[TPSS] collapsed tetragonal CaFe2As2 [I4/mmm], -0.8% biaxial strain in the (110) plane: density of states within about 0.2 eV of the Fermi level = 0.486 states/eV per atom, energy relative to the unstrained cell = 1.357 meV/atom, mean in-plane stress, positive in tension = -1.619 GPa
[DFT-PBEsol] fcc nickel: density of states within about 0.2 eV of the Fermi level = 1.649 states/eV per atom, mean Fermi velocity = 2.842 10⁵ m/s, spin polarisation near the Fermi level = -79.28 %, shear modulus (Hill average) = 105.7 GPa, Young's modulus (Hill average) = 274.4 GPa, elastic constant C44 = 147.5 GPa; vs experiment: shear modulus 77 GPa, Young's modulus 210 GPa (fcc), C44 118 GPa (fcc, single crystal, 298 K)
[DFT (LDA)] BiTe [Fm-3m]: density of states within about 0.2 eV of the Fermi level = 0.750 states/eV per atom, mean Fermi velocity = 12.71 10⁵ m/s
[DFT-PBEsol] B2 La1 [I4/mmm, #139], at the lattice parameters of LaC2: density of states within about 0.2 eV of the Fermi level = 0.436 states/eV per atom, mean Fermi velocity = 6.840 10⁵ m/s
[DFT-PBEsol] ordered Nb0.5Ta0.5ZrSi2 [Pmmm, #47]: density of states within about 0.2 eV of the Fermi level = 0.449 states/eV per atom
[DFT-PBEsol] Mo1 Ti1 V4 [F-43m, #216], -0.8% [001] uniaxial strain: density of states within about 0.2 eV of the Fermi level = 1.347 states/eV per atom, energy relative to the unstrained cell = 0.255 meV/atom, uniaxial stress, positive in tension = -0.838 GPa
[DFT (r2SCAN)] Ca3 In1 [Fm-3m, #225], +1% (001) biaxial strain: density of states within about 0.2 eV of the Fermi level = 0.670 states/eV per atom, mean Fermi velocity = 4.202 10⁵ m/s, energy relative to the unstrained cell = 0.552 meV/atom, mean in-plane stress, positive in tension = 0.308 GPa
[DFT (r2SCAN)] Al2 Nb1 Ru4 Ti1 [P4/mmm, #123], -1% (001) biaxial strain: density of states within about 0.2 eV of the Fermi level = 0.587 states/eV per atom, energy relative to the unstrained cell = 4.045 meV/atom, mean in-plane stress, positive in tension = -4.407 GPa
[DFT-PBEsol] B2 Co1 Fe1 [P21/m, #11]: density of states within about 0.2 eV of the Fermi level = 0.664 states/eV per atom, spin polarisation near the Fermi level = -67.71 %, largest spin moment on one atom = 0.998 μB
[DFT-PBE] ordered CoSi0.5Ge0.5 [Pmc21, #26]: density of states within about 0.2 eV of the Fermi level = 0.695 states/eV per atom
[WC] Co1 Ge2 Pd3 Si2 [Pm, #6]: density of states within about 0.2 eV of the Fermi level = 0.293 states/eV per atom
[DFT (r2SCAN)] N2 W1 Zr1 [R-3m, #166]: density of states within about 0.2 eV of the Fermi level = 0.443 states/eV per atom
[revPBE] FeCoPtNi [Pmmm]: density of states within about 0.2 eV of the Fermi level = 0.661 states/eV per atom, mean Fermi velocity = 3.546 10⁵ m/s, spin polarisation near the Fermi level = -42.96 %, largest spin moment on one atom = 2.861 μB
[rev-vdW-DF2] ordered TiS1.5Se0.5 [P3m1, #156], -0.75% (0001) biaxial strain: density of states within about 0.2 eV of the Fermi level = 0.218 states/eV per atom, energy relative to the unstrained cell = 1.170 meV/atom, mean in-plane stress, positive in tension = -1.132 GPa
[DFT-PBE] γ-TiH [P42/mmc], at 5 GPa: density of states within about 0.2 eV of the Fermi level = 0.572 states/eV per atom, mean Fermi velocity = 2.496 10⁵ m/s
[DFT (r2SCAN)] L10 CoNi: density of states within about 0.2 eV of the Fermi level = 0.693 states/eV per atom, mean Fermi velocity = 4.567 10⁵ m/s, spin polarisation near the Fermi level = -63.63 %, largest spin moment on one atom = 1.937 μB; vs experiment: CoNi (alloy, Fm-3m): ordered moment 1.8 μB (for Co, neutron diffuse scattering)
[DFT (r2SCAN)] Co1 Hf1 Ni1 Ru1 [F-43m, #216]: density of states within about 0.2 eV of the Fermi level = 0.411 states/eV per atom, mean Fermi velocity = 2.648 10⁵ m/s, spin polarisation near the Fermi level = -53.29 %, largest spin moment on one atom = 2.075 μB
[DFT-PBE] Ge2 Si3 Sn1 [P3m1, #156], +2.4% (10-10) biaxial strain: density of states within about 0.2 eV of the Fermi level = 0.100 states/eV per atom, energy relative to the unstrained cell = 11.31 meV/atom, mean in-plane stress, positive in tension = 2.986 GPa
[DFT-PBE] Mo2 Nb1 W1 [Cmm2, #35], +1.5% [100] uniaxial strain: density of states within about 0.2 eV of the Fermi level = 0.495 states/eV per atom, mean Fermi velocity = 6.761 10⁵ m/s, energy relative to the unstrained cell = 4.126 meV/atom, uniaxial stress, positive in tension = 5.154 GPa
[RPBE] Ba1 P2 Sn2 [I4/mmm, #139]: density of states within about 0.2 eV of the Fermi level = 0.429 states/eV per atom
[DFT-PBE] Ga (elemental gallium) [I-43d, #220], +3% [110] uniaxial strain: density of states within about 0.2 eV of the Fermi level = 0.433 states/eV per atom, uniaxial stress, positive in tension = 1.063 GPa
[DFT-PBE] O6 Pb1 Ru2 Sr1 [P4/mmm, #123] (remark: doubtful): density of states within about 0.2 eV of the Fermi level = 0.461 states/eV per atom, largest spin moment on one atom = 1.268 μB
[DFT-PBEsol] Ge1 Hf1 N2 [C2/m, #12]: density of states within about 0.2 eV of the Fermi level = 0.113 states/eV per atom
[DFT-PBEsol] ordered HgS0.5Te0.5 [R3m, #160], uniaxial [11-20] strain of +1.5%, laterally clamped: density of states within about 0.2 eV of the Fermi level = 0.072 states/eV per atom
[rev-vdW-DF2] Pd1 Re1 S2 Se2 [P3m1, #156]: density of states within about 0.2 eV of the Fermi level = 0.586 states/eV per atom, spin polarisation near the Fermi level = 67.00 %, largest spin moment on one atom = 0.743 μB
[DFT-PBEsol] Bi3 Ga1 Sc2 [P-6m2, #187]: density of states within about 0.2 eV of the Fermi level = 0.667 states/eV per atom
[rev-vdW-DF2] C5 Mo2 V2 W1 [R-3m, #166], at the lattice parameters of V2WNb2C5: density of states within about 0.2 eV of the Fermi level = 0.537 states/eV per atom
[SCAN] Al2 Co1 Cu1 [P4/mmm, #123], at 5 gigapascals: density of states within about 0.2 eV of the Fermi level = 0.271 states/eV per atom, mean Fermi velocity = 7.529 10⁵ m/s, spin polarisation near the Fermi level = 7.21 %, largest spin moment on one atom = 0.689 μB
[DFT-PBEsol] Lu3 P4 Zr1 [Pm-3m, #221] (remark: doubtful): density of states within about 0.2 eV of the Fermi level = 0.194 states/eV per atom
[DFT-PBEsol] Ba2 Ca1 O6 Os1 [Fm-3m, #225], +0.5% (111) biaxial strain (remark: not the ground state): density of states within about 0.2 eV of the Fermi level = 0.520 states/eV per atom, spin polarisation near the Fermi level = 63.51 %, largest spin moment on one atom = 1.085 μB, energy relative to the unstrained cell = 0.331 meV/atom, mean in-plane stress, positive in tension = 0.947 GPa
[optB88-vdW] Mo2 S3 Se3 Ta1 [P3m1, #156]: density of states within about 0.2 eV of the Fermi level = 0.286 states/eV per atom
[DFT-PBE] germanium-IV: density of states within about 0.2 eV of the Fermi level = 0.199 states/eV per atom, shear modulus (Hill average) = 38.35 GPa, Young's modulus (Hill average) = 94.30 GPa, energy relative to the diamond structure = 135.4 meV/atom, Poisson's ratio (Hill average) = 0.230, Vickers hardness (empirical estimate) = 5.791 GPa; vs experiment: Ge (Fd-3m): shear modulus 54.8 GPa, Young's modulus 130.3 GPa (298 K, quasi-isotropic), microindentation hardness 7.644 GPa; Ge (phase not stated): Poisson's ratio 0.279 (73 to 420 K)